Computed values

formula; space group; system; theory; computed VBM–CBM gap [eV]; measured
Sc2PdCu; Fm-3m; -; HSE06 hybrid DFT; 0.0; -
Ba2CaS3; P-3m1; -; r²SCAN50; 5.5; -
2Ha-tantalum diselenide; -; under uniaxial strain of +1.2% in the [11̄00] direction; MS-PBEl; 0.0; unstrained TaSe2 (2H, P63/mmc): band gap 0 eV (a metal, no gap)
Ir₃Ru₃ZrHf₂Sc₃; Imm2; -; HISS; 0.0; -
AgYBa₂O₄; P4/mmm; at a pressure of 20 GPa; HSE06 hybrid DFT; 2.5; -
AgAuK₂Te₂; C2/m; -; PBE0-1/3; 3.0; -
chalcopyrite copper gallium telluride; I4̄2d; under uniaxial strain of +1.5% in the [100] direction; HSE06 hybrid DFT; 1.3; unstrained CuGaTe2 (chalcopyrite, I-42d): band gap 1.18 eV
GaAl6P4As3; R3m; -; PBEsol0; 2.7; -
ScCa₂O₃F; P4/nmm; with the lattice vectors of Sr₂ScO₃F; DD-r²SCANH; 5.7; -
ordered Mg₀.₂₅Cd₀.₇₅S₀.₅Se₀.₅; R3m; -; TASK; 2.4; -
La₂GeCl₂; R3̄m; ε_biax = +2.4% in the (0001) plane; B3PW91; 1.4; -
WSSe; P3m1; -; N12-SX; 1.1; WSSe (R3m): optical gap 1.77 eV (film, 1 layer, 295 K, micro-photoluminescence peak)
AlMnB; C2/m; ε_biax = +2.4% in the (001) plane; HISS; 0.8; -
ZrCu2Ga; P63/mmc; -; TPSS; 0.0; -
HfZrO4; I41/a; +1% biaxial strain in the (001) plane, other dimensions held; WC; 4.1; -
MoSc₆O₁₂; R3̄; -; HSE06 hybrid DFT; 4.0; -
YNbS4; I41/a; -; HSE06 hybrid DFT; 1.7; -
CoNaRb₂H₆; P3̄m1; [0001]–[11̄00] shear strain: +2.4%; HSE06 hybrid DFT; 4.2; -
KTlAu2I4; I222; -; WC; 2.5; -
BiSbSi2O7; C2; -; HSE06 hybrid DFT; 3.4; -
C₃₀H₁₈; P2₁/c; at a pressure of 6 GPa; PBE0-1/3; 3.9; -
Sc₃GaN₃As; P3m1; -; MS2; 0.0; -
SnZnSr; P6̄m2; with the lattice vectors of SrAgSn; GGA-PBEsol; 0.0; -
antimony arsenide; Pmma; Pmma configuration, 67% heteroatomic pairs; r²SCAN+rVV10; 0.0; SbAs (R3m): band gap 0 eV (metallic, no gap)